How well do first-principles methods describe LiMnGaF6 (P321)?

### Lattice constant a
| source | value | notes |
|---|---|---|
| expt. | 8.638 Å | crystal structure determination |
| PBE+U | 8.787 Å | calculated |

### Lattice constant c
| source | value | notes |
|---|---|---|
| expt. | 4.738 Å | crystal structure determination |
| PBE+U | 4.81 Å | calculated |